Computed values

According to HSE06, ZnAlSbTe (R3m) has a computed direct band gap of 2.026 eV.
At the HSE06 level, In2Se5 (I4/m) shows a computed direct band gap of 2.178 eV.
At the HSE06 level, AlGaPSb (Pmm2) shows a computed direct band gap of 1.068 eV.
At the DD-RSH-CAM+SOC level, RhAsS (Pca21) shows a computed direct band gap of 2.164 eV.
According to HSE06, AlRhTiMg (F-43m) has a computed direct band gap of 1.862 eV.
According to DD-RSH-CAM, Ga4InP3As2 (Imm2) has a computed direct band gap of 1.790 eV.
At the HSE06 level, AlInBAs3 (Cm) shows a computed direct band gap of 1.210 eV.
According to GGA-PBEsol, Rb2CuAgZn2Se4 (C2/m) (-0.8% uniaxial strain along [100]) has a computed direct band gap of 1.629 eV.
According to WC, RbTlCuAuI4 (C2) (+0.5% uniaxial strain along [100]) has a computed direct band gap of 2.534 eV.
At the LDA level, TlK2RbBr4 (P2/m) (+2.4% biaxial strain in the (001) plane) shows a computed direct band gap of 3.524 eV.
At the sX-LDA level, ZrTeSe4 (C2/m) shows a computed direct band gap of 0.776 eV and a hole effective mass m_h* harmonically averaged over directions of 0.175 m_e.
At the CAM-B3LYP level, HfSnS4 (P-3m1) (+1.5% biaxial strain in the (0001) plane, other dimensions held) shows a computed direct band gap of 5.469 eV.
At the HSE06 level, chalcopyrite copper gallium diselenide (I-42d) (at 2 GPa) shows a computed direct band gap of 1.468 eV. Measurements on CuGaSe2 (I-42d) at ambient pressure find a band gap of 1.68 eV (bulk).
At the r²SCANh level, Cd4MgS3Te2 (I-4m2) shows a computed direct band gap of 1.873 eV.
At the N12-SX level, Mg2HgZn3Se6 (P3m1) (on the lattice of Mg2HgZn3S6) shows a computed direct band gap of 1.858 eV.
At the HSE06 level, InTlRb2O4 (P2/m) (-2% biaxial strain in the (010) plane) shows a computed direct band gap of 2.786 eV.
At the M11 level, Rb4HCl3 (Cmmm) (at 8 GPa) shows a computed direct band gap of 9.674 eV.
At the revTPSS level, Mg4HfGeO8 (F-43m) shows a computed direct band gap of 3.365 eV.
At the HSE06 level, rhombohedral double perovskite TaBiBa2O6 (at 15 GPa) shows a computed direct band gap of 3.298 eV. In experiments on TaBiBa2O6 (R-3), the band gap is 3.2 eV (film, 40 nm, optical absorption).
At the GW (G₀W₀@r²SCAN) level, CsBrF2 (R-3m) shows a computed direct band gap of 7.142 eV.
At the r²SCAN0 level, copper aluminum ditelluride (CuAlTe2) (I-42d) (+3% biaxial strain in the (100) plane, other dimensions held) shows a computed direct band gap of 2.899 eV, an E_strained − E_unstrained of 17.14 meV/atom and a half-trace of the in-plane stress tensor (compression negative) of 3.256 GPa. When unstrained CuAlTe2 (I-42d) is measured, the band gap is 2.06 eV.
At the B3LYP level, GeSiC2 (R3m) (-0.5% uniaxial strain along [0001]) shows a computed direct band gap of 3.650 eV.
At the GGA-PBEsol level, ThLi2GeSe4 (P2/m) shows a computed direct band gap of 1.155 eV.
At the HSEsol level, tetragonal silicon disulfide (-4.5% uniaxial strain along [001]) shows a computed direct band gap of 4.251 eV.